First-principles data

According to r2SCAN meta-GGA, Rh2GaGe [Fm-3m] has a lowest zone-centre optic mode frequency (negative when imaginary) of 133.2 cm^-1.
According to SCAN+rVV10, LaPdAs [F-43m] (on the lattice of LaPdSb) has a computed minimum direct energy gap of 0.408 eV.
According to HSE12s+SOC, Pd<sub>2</sub>NiGe<sub>4</sub> (palladium nickel germanide) [R-3m] has a computed VBM–CBM gap of 0.00 eV.
According to PET-MAD-S 1.6+D3(BJ) (machine-learned potential), GaAlPSb [P-4m2] has a volume of 24.1 Å^3/atom.
According to HSE06 hybrid DFT, La<sub>6</sub>P<sub>4</sub>SeS [C2/m] has a volume of 27.3 Å^3/atom.
According to r2SCAN+D3(BJ), Ta3NbTe8 [R-3m] has a density ρ of 8.374 g/cm3, an average nearest-neighbor distance of 2.789 angstrom, a lattice parameter along the a axis of 7.354 angstrom, a unit cell dimension c of 21.04 angstrom and a mean Te-site bond distance (CN = 3) of 2.790 angstrom.
At the r2SCAN meta-GGA level, ZrGeO<sub>4</sub> [Cmmm] ((001) in-plane biaxial strain of +1.5%) shows an energy relative to the unstrained structure of 5.415 meV per atom and a mean in-plane stress (negative in compression) of 5.543 GPa.
According to MS-B86bl, Co<sub>2</sub>C (cobalt carbide) [Pnnm] (-2.25% biaxial strain parallel to (001), zero out-of-plane strain) has a near-Fermi-level density of states (DOS, window half-width ≈ 0.2 eV) of 0.828 states/eV per atom, an energy relative to the unstrained structure of 18.73 meV per atom and a mean in-plane stress (negative in compression) of -16.00 GPa.
According to TPSSh, WZ GaAs ((11-20) in-plane biaxial strain of -3%) has a volume of 22.0 Å^3/atom. When unstrained GaAs (F-43m) is measured, the volume is 22.59 Å³/atom (diffraction).
At the SevenNet-0 (machine-learned potential) level, ZnTe (zinc telluride) [P4<sub>2</sub>/mnm] shows a volume of 30.9 Å^3/atom. In the lab, ZnTe (F-43m) shows a volume of 28.08 Å³/atom (diffraction).
According to GLLB-SC, rhombohedral S [R-3] has a computed VBM–CBM gap of 3.81 eV. Experimentally, S (Fddd) has a band gap of 2.6 eV (300 K).
According to HSE06 hybrid DFT, Ir4NiAu [P4/mmm] has a heat of formation of 0.20 eV/atom.
At the DFT (PBEsol) level, the Pt-Ni-Cu-Al compound PtNiCuAl<sub>3</sub> [P4mm] shows an out-of-plane (c-axis) ρλ product of 14.50 10⁻¹⁶ Ω m² and a Voigt-Reuss-Hill Poisson ratio ν<sub>VRH</sub> of 0.350.
At the HSE06 hybrid DFT level, Hf2NbIn [P4/mmm] (remark: doubtful: it includes the strain energy of another functional's geometry) shows a heat of formation of -0.16 eV/atom.
At the optB86b-vdW level, Mg3RhGa2 [Immm] (+2% uniaxial strain along [100]) shows a near-Fermi-level density of states (DOS, window half-width ≈ 0.2 eV) of 0.450 states/eV per atom.
At the HSE06 hybrid DFT level, GeZr2TiO8 [Cmm2] shows a density ρ of 5.308 g/cm3, an average nearest-neighbor distance of 1.945 angstrom, a lattice parameter along the a axis of 6.603 angstrom, a cell length b of 6.610 angstrom, a unit cell dimension c of 6.178 angstrom and a mean Ge-site bond distance (CN = 6) of 1.918 angstrom.